1. MgBaNF (P4/nmm, tetragonal): rev-vdW-DF2 calculated band gap 2.02 eV
2. Mo₂WTaS₈ (P3m1, trigonal), +1.5% biaxial strain parallel to (0001): HSE06+D3(BJ) calculated band gap 0.00 eV
3. RbCsTe (F-43m, cubic): DFT-r2SCAN calculated band gap 2.20 eV
4. ordered Ta₁.₂₅Nb₀.₇₅Pt (I4mm, tetragonal): DFT-HSE06 calculated band gap 0.00 eV
5. NiPtRu₂ (Cmmm, orthorhombic): DFT-PBEsol calculated band gap 0.00 eV
6. orthorhombic zinc silicon nitride, shear strain of +1.8% between the [001] and [100] directions: DFT-HSE06 calculated band gap 4.84 eV
7. CaPN (P2₁/m, monoclinic): DFT-r2SCAN calculated band gap 0.00 eV
8. Ni₂TaSi₂ (I4/mmm, tetragonal): mBEEF calculated band gap 0.00 eV
9. Ir4As4TeSe3 (R3): vdW-DF2 calculated band gap 0.71 eV
10. Bi₂Mg₂Ba₂O (P6₃/mmc, hexagonal): TASK calculated band gap 1.86 eV
11. HgMg₄SSe₄ (R3m, rhombohedral): MN15 calculated band gap 2.97 eV
12. NiAsS₄ (C2/m, monoclinic): PBEsol+DMFT calculated band gap 0.00 eV
13. CdZn3Se3Te (Cm): LAK calculated band gap 1.14 eV
14. BaClBr (R-3m, rhombohedral): DFT-r2SCAN calculated band gap 5.57 eV
15. indium monoxide (I4/mmm, tetragonal), -1% biaxial strain parallel to (001): DFT-HSE06 calculated band gap 1.79 eV
16. Mo₃TaN₄ (P-3m1, trigonal): LDA (VWN) calculated band gap 0.00 eV
17. CsAgSn2O3 (C2): DFT-HSE06 calculated band gap 1.87 eV
18. Rb2Na2HgAs2 (R-3m), on the lattice of K2Na2HgAs2: mBEEF calculated band gap 1.38 eV
19. HgIn4As4S (R3m): DFT-HSE06 calculated band gap 0.32 eV
20. aluminum monoxycarbide (I-42d, tetragonal), +1% axial strain in the [100] direction: DFT-HSE06 calculated band gap 2.85 eV
21. MnEuSbF (Pmmn, orthorhombic), P = 1.5 GPa: SOGGA11-X calculated band gap 2.84 eV
22. Zn₂Pt₄HfMg (P4/mmm, tetragonal), same cell size and shape as MgHfRh₄Zn₂: DFT-HSE06 calculated band gap 0.00 eV
23. indium selenoiodide (C2/m, monoclinic): MS2 calculated band gap 1.71 eV
24. ordered Ga₀.₂₅Al₀.₇₅N (P3m1, trigonal): vdW-DF3-opt2 calculated band gap 3.22 eV; vs expt.: Ga0.25Al0.75N (alloy, P63mc): band gap 5.2 eV (film, doped, 295 K, photoluminescence)